First-principles data

Q: What does r2SCAN give for Ag₃ClF₂ [Pmmn, orthorhombic]?
A: The calculated band gap is 0.49 eV.

Q: What does HSE06 give for CaB4O6F2 [P-1]?
A: The calculated band gap is 7.73 eV.

Q: What does r2SCAN+rVV10 give for C₁₅H₁₈ClIN₂O₂Pt [P-1, triclinic]?
A: The calculated band gap is 2.17 eV.

Task: estimate the r2SCAN+rVV10 result for KCeThTe₆ [Amm2, orthorhombic].
Answer: calculated band gap 0.00 eV

Q: What does HSE06 give for ThO2 [Pnma]?
A: The calculated band gap is 5.04 eV.
In experiments on ThO2 (Fm-3m), the band gap is 5.5 eV (approximate).

Task: estimate the HSE06 result for Na₂TlCeBr₆ [R3, rhombohedral].
Answer: calculated band gap 4.56 eV

Task: estimate the HSE06 result for Mg(ClO₃)₂·2H₂O [P2₁/c, monoclinic].
Answer: calculated band gap 7.26 eV

Q: What does HSE06 give for Rb₄PbO₃ [Pbca, orthorhombic]?
A: The calculated band gap is 3.18 eV.

Task: estimate the r2SCAN result for Rb₂PuAs₂O₆ [C2/m, monoclinic].
Answer: calculated band gap 1.18 eV

Q: What does HSE06 give for FrGdO₂ [P6₃/mmc, hexagonal]?
A: The calculated band gap is 3.97 eV.

Q: What does HSE06 give for Ni2PdNpO8 [Cmmm]?
A: The calculated band gap is 0.47 eV.

Task: estimate the HSE06 result for Li7USe6 [R3].
Answer: calculated band gap 2.32 eV

Task: estimate the HSE06 result for RbLiUCl₅ [C2/c, monoclinic].
Answer: calculated band gap 3.09 eV

Q: What does GW (G₀W₀@r2SCAN) give for La₂NiO₄ [Cmce, orthorhombic]?
A: The calculated band gap is 3.01 eV.
When it is measured, the optical gap is 4.0 eV (for charge-transfer excitations, at an unstated temperature).

Q: What does HSE06 give for NiPt₅ [P4/mmm, tetragonal]?
A: The calculated band gap is 0.00 eV.

Q: What does HSE06 give for RbCe₂Br₇ [Cmmm, orthorhombic]?
A: The calculated band gap is 4.23 eV.

Task: estimate the r2SCAN+rVV10 result for Nb2Sb2S7 [Imm2].
Answer: calculated band gap 0.50 eV

Q: What does HSE06 give for HfZrAs2Te2 [Imm2]?
A: The calculated band gap is 0.00 eV.

Task: estimate the HSE06 result for InPO4 [Pnma].
Answer: calculated band gap 4.87 eV
In experiments on InPO4 (orthorhombic, Cmcm), the band gap is 4.5 eV.

Q: What does HSE06 give for SrPt₂P₂ [P4/nmm, tetragonal]?
A: The calculated band gap is 0.00 eV.

Q: What does HSE06 give for KGeBrF₂ [P2₁/m, monoclinic]?
A: The calculated band gap is 4.55 eV.

Task: estimate the HSE06 result for Cu(C₄H₄N₂)(SCN) [P2₁, monoclinic].
Answer: calculated band gap 2.50 eV

Task: estimate the HSE06 result for Cs₂SrPbCl₆ [Fm-3m, cubic].
Answer: calculated band gap 5.27 eV

Q: What does HSE06 give for Fr₂Cu₃NiF₁₀ [P-1, triclinic]?
A: The calculated band gap is 4.29 eV.